Computed values

AlSbTe (#157) / r2SCANh / V/N 38 A^3/atom
WReB2 (#38), ISPIN = 1 / r2SCAN / bulk modulus B 364 GPa
K3CeF7 (#31) / r2SCAN+U / ΔEf -3.5 eV atom⁻¹
BaCu(SeO3)2 (#15) / constrained RPA (on PBEsol's bands without spin) / ratio of the intersite electron-transfer energy cost to the hopping-induced orbital broadening 5.81 / frontier d-band interaction-to-bandwidth ratio U/W (cRPA) 7.36 / cRPA Hubbard U for the frontier d bands 3.3 eV
Na2AuSb (#63) / r2SCAN+rVV10 / bulk modulus B 30 GPa
Rh4SnAs3 (#44) / r2SCAN / calculated band gap 0.0 eV
CdTe2 (#205) / r2SCAN / magnetization M 0.0 μB/atom
Ra2MgWO6 (#225) / HSE06 / calculated minimum direct band gap 4.39 eV
TlY3Se5 (#11) / r2SCAN+rVV10 / magnetization M 0.0 μB/atom
Sr2FeOsO6 (P-1) / PBE+U / magnetization M 0.0 μB/atom
Tm3Sc3S8 (#166) / PBE / ΔEf -1.9 eV atom⁻¹
KCaMoF5 (#47) / r2SCAN+U / ΔEf -3.1 eV atom⁻¹
AuCrS2 (#194) / r2SCAN / V/N 19 A^3/atom; vs lab value: AuCrS2 (R3m): volume = 18.78 Å³/atom (diffraction)
TmWIr6 (#123) / the free ion's multiplets / μ_eff (free f ion, 300 K) 7.6 μ_B
BaSr4PbBi2 (#119) / r2SCAN / magnetization M 0.0 μB/atom
MoPO4 (#63) / r2SCAN / magnetization M 0.0 μB/atom
magnesium orthosilicate (Mg2SiO4) (#70) / r2SCAN+U / magnetization M 0.0 μB/atom
alpha-molybdenum diboride / r2SCAN / elastic shear modulus 172 GPa / E 435 GPa; vs lab value: MoB2 (phase not stated): Young's modulus = 569 GPa
M'-type terbium tantalate / PBE / bulk modulus B 143 GPa
BeB2S4 (I-4) / r2SCAN / ρ_calc 2.66 g/cm³ / cohesive energy of the solid 4.67 eV atom⁻¹
CoSn3Se8 (#164) / r2SCAN+rVV10 / ΔEf -0.4 eV atom⁻¹
BaCaP2S6 (P21) / PBE / ΔEf -1.1 eV atom⁻¹
BaPt2Si2 (P4/nmm) / PBE / ρ_calc 9.64 g/cm³ / cohesive energy of the solid 5.23 eV atom⁻¹ / DOS at the Fermi level 0.50 per eV per atom
CaCu2O3 (Pmmn) / r2SCAN / V/N 12 A^3/atom